Simulation summary

compound & space group & case & experiment & theory & remark & result \\
\hline
HfSe2O6 & P21/c & - & - & PBE & - & crystal density 4.721 g/cm^3; average nearest-neighbour interatomic distance 1.757 angstrom; lattice parameter a 5.101 angstrom; b 8.846 angstrom; unit-cell edge length c 7.312 angstrom; β (conventional cell) 112.8 degrees \\
vacancy-ordered double perovskite cesium hexachloropalladate & Fm3̄m & - & - & PBE & doubtful & hole effective mass (harmonic mean over directions) 2.494 m_e \\
zinc germanium dinitride & R3m & external pressure of 10 GPa & ZnGeN2 (Pna21) at ambient pressure: highest zone-centre phonon 785.9 cm⁻¹ (single crystal, polarized micro-Raman) & RPBE & without LO-TO splitting & maximum zone-center phonon frequency (no LO-TO splitting) 769 1/cm \\
ferroelectric sodium nitrite & - & - & formation enthalpy -359 kJ/mol, or -0.93 eV/atom (rhombic, 298 K) & MACE-MPA-0+D3(BJ) (machine-learned potential) & - & E_form -1.09 eV atom⁻¹ \\
ordered W₀.₅Mo₀.₅Se₂ & P3̄m1 & (0001)-plane biaxial strain: +4.5% & - & PBE+D3(BJ) & - & elastic strain energy 51.30 meV per atom; average in-plane normal stress (+ tensile, − compressive) 8.692 GPa \\
BaHfO₂S & P4/mmm & - & - & PBE0 & - & theoretical energy band gap 3.97 eV \\
carbon & Fd3̄m & -0.5% axial strain in the [110] direction & - & GFN1-xTB (tight binding) & - & elastic strain energy 0.525 meV per atom; tension-positive uniaxial stress -6.057 GPa \\
ordered Mo₀.₂₅W₀.₇₅S₂ & Imm2 & (001)-plane biaxial strain: +0.8% & - & GFN1-xTB (tight binding) & - & cell volume per atom 17.4 Å3/atom \\
HfSnO₄ & P4̄m2 & external pressure of 10 GPa & - & PBEsol & - & lattice parameter a 3.515 angstrom; unit-cell edge length c 5.182 angstrom; crystal density 9.367 g/cm^3; average nearest-neighbour interatomic distance 2.024 angstrom; shortest O nearest-neighbour distance 2.017 angstrom; distance from O to its farthest first-shell neighbor 2.032 angstrom \\
alpha-lithium metaaluminate & - & (112̄0)-plane biaxial strain: -0.5% & - & PET-MAD-S 1.6 (machine-learned potential) & - & elastic strain energy 0.450 meV per atom; average in-plane normal stress (+ tensile, − compressive) -1.846 GPa \\
ordered Sn₀.₅Si₀.₅O₂ & I4₁md & - & - & PBEsol & - & cell volume per atom 10.0 Å3/atom \\
HfNb₂TiO₈ & Cmm2 & -1.5% axial strain in the [001] direction & - & MACE-MPA-0 (machine-learned potential) & - & cell volume per atom 12.0 Å3/atom \\